* Fe-Ga-Pb compound Fe₃GaPb₂ (No. 191): HSE06 hybrid DFT net magnetization 0.00 μB per atom
* Mn-Ir compound MnIr₂ (No. 65), ε_[010] = +3.6%, uniaxial: r2SCAN meta-GGA (remark: doubtful: two programs disagree under PBEsol) net magnetization 0.94 μB per atom
* yttrium manganese gallium carbide YMn₂Ga₂C (No. 123), ε_[100] = -3%, uniaxial: DFT-LDA net magnetization 0.28 μB per atom
* cesium neodymium oxide CsNdO₂ (No. 166), at 8 GPa: HSE06 hybrid DFT net magnetization 0.75 μB per atom
* Hf-Fe compound HfFe₅ (No. 216): DFT-LDA net magnetization 1.70 μB per atom
* CrCuTe4 (P2/m), -3% biaxial strain in the (100) plane: r2SCAN meta-GGA net magnetization 0.46 μB per atom
* copper chromium gallium oxide Cu₂CrGaO₄ (No. 12): mBEEF net magnetization 0.00 μB per atom
* V-Mn-Al compound VMn₂Al (No. 225): GGA-PBEsol (remark: doubtful) net magnetization 0.49 μB per atom [experiment: net moment 0.485 μB/atom (at 5 K, by magnetisation measurements)]
* Sc-Mn-Ni compound ScMnNi₄ (No. 216): WC net magnetization 0.89 μB per atom
* WVSe3Te (P3m1), on the lattice of WMoSe3Te: HSE06+D3(BJ) net magnetization 0.18 μB per atom
* praseodymium gallium selenide PrGaSe₂ (No. 6): HSE06 hybrid DFT net magnetization 0.50 μB per atom
* lead chromium fluoride PbCrF₆ (No. 166): GGA-PBEsol net magnetization 0.25 μB per atom
* cobalt platinum oxide CoPt₃O₆ (No. 65), at 4 GPa: r2SCAN+rVV10 (remark: not the ground state) net magnetization 0.30 μB per atom
* Ni-Li-Cu compound Ni₈LiCu₃ (No. 164): HSE06 hybrid DFT net magnetization 0.47 μB per atom
* Y-Ti-In-Al compound YTiInAl (No. 99), keeping the YScInAl lattice: r2SCAN+SOC net magnetization 0.27 μB per atom
* Ti2Al (Cmcm), on the lattice of V2Al: HSE06 hybrid DFT net magnetization 0.51 μB per atom